Simulation summary

PBEsol run on SnGe3Se3Te [P4/mmm] finished: lattice parameter a = 5.749 angstrom, unit-cell edge length c = 5.800 angstrom, ρ = 6.074 g/cc, average nearest-neighbor distance = 2.874 angstrom
PBE run on NiDy2BaS5 [I4/mcm] finished: lattice parameter a = 7.609 angstrom, unit-cell edge length c = 13.48 angstrom
PBE run on MgZn3S3Se [Pm] finished: lattice parameter a = 6.425 angstrom, unit-cell parameter b = 3.946 angstrom, unit-cell edge length c = 6.866 angstrom, ρ = 3.773 g/cc, average nearest-neighbor distance = 2.383 angstrom, β angle of the conventional unit cell = 90.02 deg
PBE run on Ga2AsSb [Pmm2], biaxial ε∥ = -1.2%, (100) plane finished: lattice parameter a = 4.265 angstrom, unit-cell parameter b = 12.60 angstrom, unit-cell edge length c = 5.880 angstrom, ρ = 5.298 g/cc, average nearest-neighbor distance = 2.534 angstrom, smallest first-neighbour distance of arsenic = 2.480 angstrom
PBEsol run on Zn7MgO8 [P3m1], biaxial ε∥ = -2%, (0001) plane finished: lattice parameter a = 3.179 angstrom, unit-cell edge length c = 21.24 angstrom, ρ = 5.448 g/cc, average nearest-neighbor distance = 1.960 angstrom, smallest first-neighbour distance of magnesium = 1.944 angstrom, longest Mg–neighbour distance in the first coordination sphere = 1.970 angstrom
PBE run on SnGe2N4 [Pm], -1.5% axial strain in the [100] direction finished: lattice parameter a = 8.146 angstrom, unit-cell parameter b = 3.229 angstrom, unit-cell edge length c = 8.341 angstrom, ρ = 5.466 g/cc, average nearest-neighbor distance = 1.892 angstrom, smallest first-neighbour distance of tin = 1.990 angstrom
PBEsol run on wurtzite aluminum phosphide finished: lattice parameter a = 3.862 angstrom, unit-cell edge length c = 6.339 angstrom, ρ = 2.351 g/cc, average nearest-neighbor distance = 2.367 angstrom, minimum nearest-neighbour distance for Al = 2.367 angstrom; vs experiment: AlP (cubic, F-43m): density 2.4 g/cm³ (300 K)
PBE run on WIrO5 [Amm2], biaxial ε∥ = -0.8%, (001) plane finished: lattice parameter a = 3.768 angstrom, unit-cell parameter b = 3.930 angstrom, unit-cell edge length c = 12.52 angstrom, ρ = 8.169 g/cc, average nearest-neighbor distance = 1.897 angstrom, smallest first-neighbour distance of tungsten = 1.804 angstrom
PBE run on VTiO4 [Pmmm], biaxial ε∥ = -0.5%, (001) plane finished: lattice parameter a = 2.895 angstrom, unit-cell parameter b = 6.501 angstrom, unit-cell edge length c = 6.555 angstrom, ρ = 4.382 g/cc, average nearest-neighbor distance = 1.935 angstrom, smallest first-neighbour distance of titanium = 1.929 angstrom
PBEsol run on In2Al2PBi3 [Pmm2], +1.2% biaxial strain in the (010) plane finished: lattice parameter a = 4.525 angstrom, unit-cell parameter b = 8.831 angstrom, unit-cell edge length c = 6.364 angstrom, ρ = 6.147 g/cc, average nearest-neighbor distance = 2.631 angstrom, smallest first-neighbour distance of bismuth = 2.754 angstrom
PBE run on Ga2InP3 [R3], P = 4.5 GPa finished: lattice parameter a = 6.772 angstrom, unit-cell edge length c = 19.37 angstrom, ρ = 4.497 g/cc, average nearest-neighbor distance = 2.368 angstrom, smallest first-neighbour distance of gallium = 2.317 angstrom, longest Ga–neighbour distance in the first coordination sphere = 2.391 angstrom
PBEsol run on tetragonal lead titanate [P4mm], biaxial ε∥ = +2%, (001) plane finished: lattice parameter a = 3.952 angstrom, average nearest-neighbor distance = 2.019 angstrom, smallest first-neighbour distance of lead = 2.533 angstrom; vs experiment: unstrained PbTiO3 (tetragonal perovskite, P4mm): a = 3.9 Å (ceramic, 300 K, powder XRD)
PBEsol run on Ti2SnSrO6 [P4/mmm], P = 4 GPa finished: lattice parameter a = 3.875 angstrom, unit-cell edge length c = 7.756 angstrom, ρ = 5.677 g/cc, average nearest-neighbor distance = 2.096 angstrom, smallest first-neighbour distance of strontium = 2.724 angstrom, longest Sr–neighbour distance in the first coordination sphere = 2.740 angstrom
PBE run on Zn6Ni6Lu [P6/mmm] finished: lattice parameter a = 4.970 angstrom, unit-cell edge length c = 8.212 angstrom
PBE+D3(BJ) run on copper(I) iodide [R3m] finished: lattice parameter a = 4.208 angstrom, unit-cell edge length c = 41.49 angstrom, ρ = 5.963 g/cc, average nearest-neighbor distance = 2.579 angstrom, minimum nearest-neighbour distance for Cu = 2.574 angstrom; vs experiment: CuI (marshite, F-43m): density 5.62 g/cm³ (298 K)
PBEsol run on MoWN2 [P-3m1], -1.5% axial strain in the [1-100] direction finished: lattice parameter a = 2.803 angstrom, unit-cell edge length c = 5.714 angstrom, ρ = 13.02 g/cc, average nearest-neighbor distance = 2.161 angstrom, smallest first-neighbour distance of nitrogen = 2.160 angstrom, longest N–neighbour distance in the first coordination sphere = 2.170 angstrom
rev-vdW-DF2 run on MgCdTe2 [P-6m2] finished: lattice parameter a = 4.634 angstrom, unit-cell edge length c = 15.39 angstrom, ρ = 4.548 g/cc, average nearest-neighbor distance = 2.804 angstrom
PBE run on InGaPSb [Pm], -1.5% biaxial strain in the (001) plane finished: lattice parameter a = 6.982 angstrom, unit-cell parameter b = 4.206 angstrom, unit-cell edge length c = 7.521 angstrom, ρ = 5.072 g/cc, average nearest-neighbor distance = 2.518 angstrom, smallest first-neighbour distance of gallium = 2.384 angstrom
r²SCAN run on scheelite-type silver pertechnetate [I41/a], +3% axial strain in the [001] direction finished: lattice parameter a = 5.230 angstrom, unit-cell edge length c = 11.94 angstrom, ρ = 5.487 g/cc, average nearest-neighbor distance = 1.860 angstrom, mean transverse normal strain = -1.178 %; vs experiment: unstrained AgTcO4 (scheelite, I41/a): a = 5.319, c = 11.875 Å (X-ray diffraction)
PBE run on PtFeGd [Imma], biaxial ε∥ = -1.2%, (001) plane finished: lattice parameter a = 5.026 angstrom, unit-cell parameter b = 5.504 angstrom, unit-cell edge length c = 7.678 angstrom, ρ = 12.76 g/cc, average nearest-neighbor distance = 2.733 angstrom, smallest first-neighbour distance of gadolinium = 3.012 angstrom
rev-vdW-DF2 run on Ge4SSe3 [Pmm2], at 1.5 GPa finished: lattice parameter a = 3.948 angstrom, unit-cell parameter b = 3.979 angstrom, unit-cell edge length c = 10.99 angstrom, ρ = 5.379 g/cc, average nearest-neighbor distance = 2.493 angstrom, smallest first-neighbour distance of germanium = 2.378 angstrom
LDA run on AlIn2PAs2 [Cm] finished: lattice parameter a = 13.60 angstrom, unit-cell parameter b = 4.119 angstrom, unit-cell edge length c = 5.812 angstrom, ρ = 4.928 g/cc, average nearest-neighbor distance = 2.438 angstrom, β angle of the conventional unit cell = 115.1 deg
PBEsol run on SnGe2Si3N8 [C2/m] finished: lattice parameter a = 9.955 angstrom, unit-cell parameter b = 5.729 angstrom, unit-cell edge length c = 5.781 angstrom, ρ = 5.665 g/cc, average nearest-neighbor distance = 1.856 angstrom, β angle of the conventional unit cell = 125.1 deg
PBEsol run on ZrSi2O6 [C222] finished: lattice parameter a = 5.187 angstrom, unit-cell parameter b = 9.909 angstrom, unit-cell edge length c = 6.006 angstrom, ρ = 2.618 g/cc, average nearest-neighbor distance = 1.659 angstrom, smallest first-neighbour distance of oxygen = 1.621 angstrom
PBE run on HfLi8O6 [R-3], +3% axial strain in the [0001] direction finished: lattice parameter a = 5.456 angstrom, unit-cell edge length c = 15.95 angstrom, ρ = 3.998 g/cc, average nearest-neighbor distance = 1.945 angstrom, smallest first-neighbour distance of lithium = 1.897 angstrom, longest Li–neighbour distance in the first coordination sphere = 2.145 angstrom
PBEsol run on NiCo2Fe [P4/mmm] finished: lattice parameter a = 3.477 angstrom, unit-cell edge length c = 3.502 angstrom, ρ = 9.115 g/cc, average nearest-neighbor distance = 2.459 angstrom
PBE run on SnGeSi2O8 [Cmm2] finished: lattice parameter a = 6.205 angstrom, unit-cell parameter b = 6.349 angstrom, unit-cell edge length c = 5.808 angstrom, ρ = 5.450 g/cc, average nearest-neighbor distance = 1.829 angstrom, smallest first-neighbour distance of silicon = 1.781 angstrom
PBE run on NiCoFe [P2/m], +0.8% axial strain in the [001] direction finished: lattice parameter a = 4.352 angstrom, unit-cell parameter b = 2.499 angstrom, unit-cell edge length c = 6.191 angstrom, ρ = 8.559 g/cc, average nearest-neighbor distance = 2.494 angstrom, smallest first-neighbour distance of iron = 2.489 angstrom
rVV10 run on PtOTe [P3m1] finished: lattice parameter a = 3.712 angstrom, unit-cell edge length c = 4.368 angstrom, ρ = 10.79 g/cc, average nearest-neighbor distance = 2.458 angstrom
r2SCAN+D3(BJ) run on MoW3Se2Te6 [Pm], biaxial ε∥ = -1.5%, (001) plane finished: lattice parameter a = 6.055 angstrom, unit-cell parameter b = 3.393 angstrom, unit-cell edge length c = 14.12 angstrom, ρ = 8.997 g/cc, average nearest-neighbor distance = 2.673 angstrom, smallest first-neighbour distance of tellurium = 2.690 angstrom
PBEsol run on distrontium rhodate [I4/mmm] finished: lattice parameter a = 3.868 angstrom, unit-cell edge length c = 12.52 angstrom, ρ = 6.064 g/cc, average nearest-neighbor distance = 2.097 angstrom; vs experiment: a = 3.85, c = 12.9 Å (K2NiF4 type, sample not phase-pure, X-ray diffraction)
PBE run on GaScO3 [C2/m] finished: lattice parameter a = 12.98 angstrom, unit-cell parameter b = 3.198 angstrom, unit-cell edge length c = 6.013 angstrom, ρ = 4.433 g/cc, average nearest-neighbor distance = 1.909 angstrom, β angle of the conventional unit cell = 102.4 deg